First-principles data

At the HISS level, Ag2AlTe3 (Cc) shows a N(E) within ~0.4 eV of EF of 0.431 states/eV per atom.
At the r2SCAN meta-GGA level, InAl2P3 (010) (Cc) (11.9 Å thick layer) shows an E_vac − E_CBM of 4.1 eV.
At the DFT (PBEsol) level, IrIn3 (Pnma) shows a calculated band-gap energy of 0.0 eV. Experiment gives IrIn3 (P42/mnm) a band gap of 0 eV (metallic, no gap).
At the HSE06 hybrid DFT level, TaNb3As4Se4 (C2) shows a formation energy per atom of -0.7 eV atom⁻¹.